First-principles data

According to r2SCAN, a neutral Ir vacancy (14-fold site) in Sc$_2$Ir$_5$P$_2$ in P4/mmm (36-atom cell) has an avg. 1NN radial relaxation around the defect (+ outward, − inward) of 0.004 Å and a maximum atomic displacement in the host lattice of 0.035 Å.
At the LAK level, N substituting for O (6-fold site) in Rb2LaNb2O7Cl in P4/mmm (14.3% N) shows a computed largest E$_g$ near the Fermi energy of 0.439 eV.
According to optB86b-vdW, substitutional Br on the Se site (site 2 of 3) in a sheet of Hf$_2$PtSe$_3$Te$_3$ (1 in 9) has a computed largest E$_g$ near the Fermi energy of 0.326 eV and a computed occupied-unoccupied gap of 0.000 eV.
At the HSE06 level, gallium(II) sulfide in R-3m shows a computed largest E$_g$ near the Fermi energy of 2.449 eV and a computed occupied-unoccupied gap of 2.449 eV. In the lab, GaS (3-layer polytype, R-3m) shows a band gap of 2.55 eV (film, room-temperature photoluminescence).
At the HISS level, CaMg4Rh in Pmma shows a DOS within ~0.4 eV of E$_F$ of 0.421 states/eV per atom.
At the r2SCAN+SOC level, neutral Pd on the La site in La$_2$RuPd in Fm-3m (32-atom cell, from the pure elements) shows a defect formation enthalpy ΔH$_f$ of 1.92 eV.
According to vdW-DF3-opt1, substitutional P on the Se site in Cu$_3$SbSe$_4$ in P-43m (1 in 16) (remark: doubtful: it includes the strain energy of another functional's geometry) has a substitution energy E$_{sub}$ of 0.58 eV.
At the mBJ level, P substituting for Sn in pyrite-type SnO2 in Pa-3 (1 in 8) shows a computed largest E$_g$ near the Fermi energy of 1.923 eV and a computed occupied-unoccupied gap of 0.000 eV. When undoped SnO2 (phase not stated) is measured, the band gap is 3.6 eV (macroscopic bulk).